First-principles data

MACE-MPA-0+D3(BJ) (machine-learned potential) gives naphthalene (C10H8) (under 1.5 GPa) (remark: doubtful: it relaxed to a cell whose proportions differ from the given one's by over 8%) a volume of 9 Å³/atom. In the lab, C10H8 (P21/c) at ambient pressure shows a volume of 10.22 Å³/atom (173 K, diffraction).
r2SCAN meta-GGA predicts that orthorhombic MnCoPt6Ni (Fmm2, no. 42) has a volume of 14 Å³/atom.
r2SCAN meta-GGA predicts that orthorhombic LaCu2AsP (Cmmm, no. 65) has a volume of 18 Å³/atom.
GGA-PBEsol predicts that monoclinic ordered Hf0.5Ti1.5Si0.25Ge0.75 (C2, no. 5) has a volume of 16 Å³/atom.
r2SCAN meta-GGA gives Ti2GaC (R3m) (-2% uniaxial strain along [1-100]) a volume of 13 Å³/atom.
r2SCAN meta-GGA gives Ti2InN (P63/mmc) (+3% biaxial strain in the (0001) plane) a volume of 15 Å³/atom.
SevenNet-0+D3(BJ) (machine-learned potential) predicts that Zn4S2SeTe (P3m1) has a volume of 22 Å³/atom.
HSE06 hybrid DFT gives SbScO3 (R3m) a volume of 15 Å³/atom.
HSE06 hybrid DFT predicts that rhombohedral Ba3Be3As2PH3 (R3, no. 146) (+2.4% isotropic strain within the (10-10) plane) has a volume of 19 Å³/atom.
HSE06 hybrid DFT gives rhombohedral ordered Si0.375Ge0.625 (R3m, no. 160) (-1.5% isotropic strain within the (0001) plane) a volume of 21 Å³/atom.
r²SCAN+rVV10+SOC gives cubic TiIrCu4 (F-43m, no. 216) (+1.2% isotropic strain within the (001) plane) a volume of 12 Å³/atom.
SevenNet-0 (machine-learned potential) predicts that orthorhombic ordered Ba0.5Sr0.5Se0.75Te0.25 (Pmmm, no. 47) has a volume of 36 Å³/atom.
r2SCAN meta-GGA predicts that Ti6Ga2S (Fm-3m) has a volume of 17 Å³/atom.
GGA-PBEsol gives Mn5Ir (Amm2) a volume of 11 Å³/atom.
PET-OMat-S (machine-learned potential) gives rhombohedral HfCoNiSi3 (R3m, no. 160) (+1.5% isotropic strain within the (0001) plane) a volume of 15 Å³/atom.
GGA-PBEsol predicts that rhombohedral Pt2RuAl4 (R3m, no. 160) has a volume of 15 Å³/atom.